Calculated properties

Q: What does r²SCAN+D3(BJ) give for silver tetrachloroaurate [C2/c, No. 15] ((001) plane strained biaxially by +1%)?
A: The lowest zone-centre optic mode frequency (negative when imaginary) is 25.38 cm-1.

Q: What does DFT (PBEsol) give for BiAgMg [P4/nmm, No. 129]?
A: The D(E) averaged from about 0.2 eV below to about 0.2 eV above E_F is 0.198 states/eV per atom, the polycrystalline shear modulus in the Voigt-Reuss-Hill approximation is 9.48 GPa, the Hill-averaged Young's modulus is 26.88 GPa, the c11 is 85.91 GPa, the c12 is 23.91 GPa and the c13 is 47.93 GPa.

Task: estimate the r²SCAN+D4 result for LiInSe2 [I-42d] (on the lattice of LiGaSe2).
Answer: computed energy band gap 2.3 eV
Experiment gives unstrained LiInSe2 (Pna21) a band gap of 2.86 eV.

Q: What does DFT (r2SCAN) give for BeMg3SeS3 [Cm]?
A: The ε_s is 8.

Q: What does GLLB-SC give for Zn2CdSTe2 [I-4m2, No. 119]?
A: The computed E_g (direct) is 1.505 eV.

Q: What does PET-MAD-S 1.6 (machine-learned potential) give for Cu3BaSi [R3m, No. 160] (remark: doubtful: the cell isn't fully relaxed)?
A: The V/N is 19 Å³ per atom.

Q: What does PBEsol+D3(BJ) give for CdBaO2 [P3_121, No. 152]?
A: The V/N is 19 Å³ per atom.
In experiments on CdBaO2 (Pnma), the volume is 16.86 Å³/atom (diffraction).

Task: estimate the vdW-DF-cx result for Sc2MnNbO7 [Cm].
Answer: max. atomic spin moment m_s 3.417 Bohr magnetons

Q: What does hybrid DFT (HSE06) give for HfSe [P-6m2, No. 187] (in the unit cell of TiSe)?
A: The lowest zone-centre optic mode frequency (negative when imaginary) is 277.1 cm-1.

Q: What does HSE06+BSE give for montroydite (mercuric oxide) (strained +1.12% in shear between [100] and [001])?
A: The E_b^exc of the direct-exciton ground state is 0.529 eV.

Q: What does DFT (r2SCAN) give for CaSrNBr [R3m, No. 160]?
A: The unit cell dimension a is 3.820 Å, the length of lattice vector c is 21.34 Å, the density ρ is 4.095 g/cm3 and the average nearest-neighbor distance is 2.678 Å.

Q: What does DFT (LDA) give for BiSnCuTe [R3m, No. 160]?
A: The ΔH_f is 0.1 eV atom⁻¹.

Q: What does PBEsol+SOC give for antiperovskite CuCo3N?
A: The net magnetic moment μ is 0.8 μ_B/atom.

Task: estimate the MACE-MPA-0 (machine-learned potential) result for AuCs3I2 [I4/mmm, No. 139].
Answer: V/N 57 Å³ per atom

Task: estimate the DFT (LDA) result for SnAu3 [Pmmn, No. 59].
Answer: D(E) averaged from about 0.2 eV below to about 0.2 eV above E_F 0.254 states/eV per atom

Q: What does GFN1-xTB (tight binding) give for Al2GaAs3 [I-4m2, No. 119] ((110) plane strained biaxially by -2.4%)?
A: The V/N is 22 Å³ per atom.

Task: estimate the DFT (PBEsol) result for ZnCdSi2P4 [I-4, No. 82].
Answer: bulk modulus B_0 87 GPa

Task: estimate the OFR2 result for Ga2Cu2Zr [I4/mmm, No. 139].
Answer: D(E) averaged from about 0.2 eV below to about 0.2 eV above E_F 0.413 states/eV per atom

Task: estimate the DFT (PBEsol) result for Zr2WTaC4 [P2/m, No. 10] (in the unit cell of TaWV2C4).
Answer: resistivity ρ at 300 K 14 μΩ cm

Task: estimate the DFT (PBEsol) result for CuGePS [R3m, No. 160].
Answer: D(E) averaged from about 0.2 eV below to about 0.2 eV above E_F 0.083 states/eV per atom, polycrystalline shear modulus in the Voigt-Reuss-Hill approximation 40.97 GPa, Hill-averaged Young's modulus 106.5 GPa, c11 142.7 GPa, c12 66.88 GPa and c13 49.78 GPa

Task: estimate the hybrid DFT (HSE06) result for AlGa3N4 [I-42m].
Answer: computed E_g (direct) 3.620 eV
Experimentally, AlGa3N4 (alloy, P63mc) has a band gap of 3.95 eV (film, 106 nm, 300 K, spectroscopic ellipsometry).

Task: estimate the hybrid DFT (HSE06) result for CoIrRuNb [Pmmm, No. 47] ((001) plane strained biaxially by -1.6%).
Answer: D(E) averaged from about 0.2 eV below to about 0.2 eV above E_F 0.462 states/eV per atom, mean Fermi velocity ⟨v_F⟩ 6.030 10⁵ m/s, energy relative to the unstrained structure 11.82 meV atom⁻¹ and average in-plane normal stress (+ tensile, − compressive) -8.935 GPa

Task: estimate the DFT (PBEsol) result for TaMg2N3 [C2/m, No. 12] (remark: without LO-TO splitting).
Answer: highest optical phonon frequency at Γ 713 cm-1

Task: estimate the SOGGA11 result for Gd6TeO12 [R-3].
Answer: V/N 15 Å³ per atom

Q: What does DFT (r2SCAN) give for AlGa5P6 [P31m, No. 157]?
A: The lowest zone-centre optic mode frequency (negative when imaginary) is 84.90 cm-1, the mean phonon thermal conductivity κ_ph at a temperature of 300 K is 67.72 W/mK, the lattice thermal conductivity perpendicular to the c axis at 300 K is 68.74 W/mK, the κ_L,c(300 K) is 65.69 W/mK and the mean κ_lat of the monoisotopic crystal at T = 300 K is 69.89 W/mK.

Task: estimate the MS1 result for ZrAg3NaSe4 [P-43m, No. 215].
Answer: ΔH_f -0.8 eV atom⁻¹

Task: estimate the hybrid DFT (HSE06) result for LaSb2O4I [P4/mmm].
Answer: c44 -60.13 GPa

Task: estimate the rev-vdW-DF2 result for cobalt monoboride [Pnma, No. 62] ((001) plane strained biaxially by +0.8%).
Answer: D(E) averaged from about 0.2 eV below to about 0.2 eV above E_F 0.236 states/eV per atom, energy relative to the unstrained structure 1.482 meV atom⁻¹ and average in-plane normal stress (+ tensile, − compressive) 3.858 GPa

Task: estimate the DFT (r2SCAN) result for Cu2Ni3La [P6/mmm, No. 191] (remark: doubtful: the average over energy may be far from the value at the Fermi level itself, and can even change the other way).
Answer: D(E) averaged from about 0.4 eV below to about 0.4 eV above E_F 0.639 states/eV per atom

Q: What does PET-MAD-S 1.6 (machine-learned potential) give for In4Rb [I4/mmm, No. 139]?
A: The V/N is 31 Å³ per atom.

Task: estimate the DFT (PBEsol) result for Sc3Cd3P3SeS2 [Cm, No. 8] (remark: doubtful).
Answer: directional harmonic mean hole mass ⟨1/m_h*⟩⁻¹ 1.739 m₀

Task: estimate the DFT (r2SCAN) result for SrFI [P4/nmm] (remark: doubtful: two programs disagree under PBEsol).
Answer: length of lattice vector c 9.142 Å
When it is measured, c = 8.833 Å.